First-principles data

We ran an optimally tuned hybrid (PBE-based, with a spin-orbit correction) on Zn₂Se₄O₉ [No. 5] and found that its computed band gap indirectness (E_dir − E_g) from the optimally tuned hybrid is 0.02 eV.
We ran G₀W₀@r2SCAN on VLi₂NaO₄ [No. 121] and found that its computed G₀W₀+SOC gap difference E_g(direct) − E_g(fundamental) is 0.11 eV.
We ran DFT-r2SCAN on Cd₂YLu [No. 225] and found that its net magnetic moment μ is 0.00 Bohr magnetons per atom.
We ran DFT-r2SCAN on TaMgSrN₃ [No. 9] and found that its electronic dielectric constant is 4.92, its lowest optical phonon frequency at Γ is 110 1/cm, its highest phonon frequency at Γ with the non-analytical term correction is 881 1/cm and its mean infrared-active phonon frequency is 213 1/cm.
When Li6PbSi [P4/mmm] (compare: mixture) is calculated with DFT (LDA), the DFT-LDA bandgap E_g is 0.00 eV.
We ran optB86b-vdW on AgKBr₂ [No. 166] and found that its volume per atom is 28.6 Å3/atom.
As measured, PbHfO3 (perovskite, Pbam) has a band gap of 3.4 eV (optical measurement). When PbHfO3 [P4mm] is calculated with DFT-HSE06, the computed minimum direct band gap is 3.73 eV, the crystallographic density D_x is 10.06 g/cm³ and the ΔE vs. competing phases is 45 meV atom⁻¹.
Experimentally, CuInS2 (I-42d) has a band gap of 1.5 eV (chalcopyrite). When chalcopyrite CuInS2 [I-42d] is calculated with DFT-HSE06, the computed minimum direct band gap is 1.22 eV.
When CaTlBr₃ [No. 63] is calculated with DFT-r2SCAN, the volume per atom is 32.8 Å3/atom.
When Sb₄O₅ [No. 156] is calculated with an independent-particle absorption spectrum (r2SCAN, shifted to HSE06's gap), the Δn(589 nm) is 0.003, the index of refraction at 589 nm is 2.29 and the computed absorption onset relative to the band gap is 0.20 eV.
We ran DFT-r2SCAN on Ruddlesden-Popper SnBa₂O₄ [No. 139] and found that its electron effective mass for density of states calculations is 0.40 mₑ, its lightest principal electron mass is 0.40 mₑ, its electron effective mass in the heaviest direction is 0.43 mₑ, its vertical energy gap from the conduction band edge to the next band up is 1.34 eV, its valence-band DOS effective mass is 5.85 mₑ and its hole effective mass in the lightest direction is 1.66 mₑ.
When ordered Cs₀.₅Li₀.₅N₃ [No. 63] is calculated with DFT-HSE06, the computed band gap is 5.01 eV.